Calculated properties

Within PBEsol, alpha-quartz SiO2 is found to have a theoretical smallest direct gap of 5.937 eV. In the lab, SiO2 (P42/mnm) shows an optical gap of 8.75 eV (single crystal, 290 K, optical absorption threshold).
Within GW (G0W0@PBE), BN [#187] ((0001) plane strained biaxially by +2%) is found to have a theoretical smallest direct gap of 5.903 eV. Measurements on BN (hexagonal (h-BN), P63/mmc) find a smallest direct gap of 6.45 eV (film, doped, 300 K, photocurrent excitation spectroscopy).
Sr6CN2Se [#123] (at the lattice parameters of Sr6CN2Te) was studied in HSE06, where its theoretical smallest direct gap equals 0.391 eV.
InGa3N4 [#215] was studied in revPBE, where its theoretical smallest direct gap equals 0.891 eV. In the lab, InGa3N4 (alloy, P63mc) shows a band gap of 2.55 eV (film, 105 nm, 295 K, optical transmission).
Within r2SCAN, 3R-WS2 [R3m] is found to have a theoretical smallest direct gap of 2.045 eV. In experiments on it, the smallest direct gap is 2.06 eV (3R, 77 K, A exciton transition energy, exciton binding not added).
CdSnO3 [#155] (under uniaxial strain of +0.75% in the [1-100] direction) was studied in HSE06@PBE, where its theoretical smallest direct gap equals 2.114 eV. Measurements on unstrained CdSnO3 (Pnma) find an optical gap of 3.0 eV (at an unstated temperature).
cubic perovskite PbSnO3 was studied in PBEsol, where its theoretical smallest direct gap equals 2.596 eV. In experiments on PbSnO3 (Fd-3m), the band gap is 2.8 eV (powder, UV-vis diffuse reflectance).
Within PBE, LiHTa2O6 [#146] (at 10 GPa) is found to have a theoretical smallest direct gap of 3.728 eV.
SnSi7C8 [#6] (+4.5% [010]/[001] shear strain) was studied in HSE06@PBE, where its theoretical smallest direct gap equals 2.466 eV.
BiInS2Te [#44] (at 2 GPa) was studied in PBE+D3(BJ), where its theoretical smallest direct gap equals 0.824 eV.
CoSbS [#198] (under uniaxial strain of -1.5% in the [001] direction) was studied in PBE0 (remark: doubtful: the step to a band edge, which was taken from another method's bands, may not hold here), where its theoretical smallest direct gap equals 2.237 eV. Measurements on CoSbS (Pbca) find a band gap of 0.69 eV (undoped, from high-temperature resistivity, Arrhenius fit of resistivity).
Within HSE06@PBE, Sb2Se2Te [#160] ((0001) plane strained biaxially by -1%) (remark: doubtful: the step to a band edge, which was taken from another method's bands, may not hold here) is found to have a theoretical smallest direct gap of 0.271 eV.
Sn3GeO8 [#3] (under uniaxial strain of +1% in the [010] direction) was studied in HSE06@PBE, where its theoretical smallest direct gap equals 3.007 eV.
WMoSeTe3 [P3m1] (+2.4% biaxial strain in the (0001) plane, other dimensions held) was studied in PBE0@PBE, where its theoretical smallest direct gap equals 1.679 eV.
Within HSE06, tetragonal perovskite BaTiO3 (under uniaxial strain of -0.5% in the [001] direction) is found to have a theoretical smallest direct gap of 3.772 eV. Experiment gives unstrained BaTiO3 (tetragonal, P4mm) a smallest direct gap of 3.05 eV (single crystal, 298 K, from k^2 extrapolation, optical absorption edge).
Within PBEsol, GeSi3O8 [#150] is found to have a theoretical smallest direct gap of 4.560 eV.